DFT results

PtNa₂H₆ (Fm3̄m, no. 225) | SevenNet-l3i5 (machine-learned potential) | mean atomic volume: 11.0 Å3/atom
Ni₂YSi₂ (I4/mmm, no. 139) | LDA | mean atomic volume: 14.1 Å3/atom [experiment: volume 14.97 Å³/atom (diffraction)]
PtNiSi2 (Pmn21) | PBE | mean atomic volume: 13.9 Å3/atom
CuNaSe (P4/nmm, no. 129) | r2SCAN | mean atomic volume: 18.6 Å3/atom [experiment: volume 19.11 Å³/atom (diffraction)]